First-principles data

Calculations on In2Ga2S3Se (R3m) (+2% biaxial strain in the (0001) plane) with r2SCAN0 yield a theoretical Eg of 2.16 eV. With DFT-HSE06, we obtain for Y₂ScInN₄ (P4mm) (-2% equibiaxial strain in (001)) a theoretical Eg of 1.43 eV. Calculations on CaZrO₃ (R3̄c) with DFT-HSE06 (remark: doubtful: two programs disagree under PBEsol) yield a theoretical Eg of 5.56 eV. With PBEsol+DMFT, we obtain for arsenopyrite-type RuSbTe a theoretical Eg of 0.78 eV. Experiment gives it a band gap of 0.5 eV. With SCAN+rVV10, we obtain for GaPS2TeSe (P1) a theoretical Eg of 1.42 eV. Calculations on SnZn₃SSe₃ (P3m1) with vdW-DF2 yield a theoretical Eg of 0.42 eV. With DD-r2SCANH, we obtain for CuBC₄N₄ (P4̄3m) a theoretical Eg of 6.34 eV. Calculations on MgTa₂C (P6₃/mmc) with AM05+SOC yield a theoretical Eg of 0.00 eV. With DFT-HSE06, we obtain for Zr3GeO8 (I-42m) a theoretical Eg of 5.77 eV. Calculations on MoAu (Pmmn) (fixed TaAu cell) with HSE03 yield a theoretical Eg of 0.00 eV. With DFT-HSE06, we obtain for B20 RuGe (+0.5% uniaxial deformation along [110]) a theoretical Eg of 0.63 eV. In the lab, unstrained RuGe (B20 cubic, P213) shows a band gap of 0.15 eV (ceramic, electrical resistivity). Calculations on YCuSSe (P3m1) with HSE03 yield a theoretical Eg of 2.03 eV. With mBJ, we obtain for PbSb2O6-type CaSb2O6 (P-31m) (-3% biaxial strain in the (0001) plane) a theoretical Eg of 5.31 eV. In the lab, unstrained CaSb2O6 (layered structure, P-31m) shows a band gap of 3.6 eV. With HISS, we obtain for Y₂Se₃ (P2₁/m) a theoretical Eg of 2.37 eV. With HISS, we obtain for MoPd2 (Immm) a theoretical Eg of 0.00 eV. With AM05+U, we obtain for LaNiB₂ (Amm2) a theoretical Eg of 0.00 eV.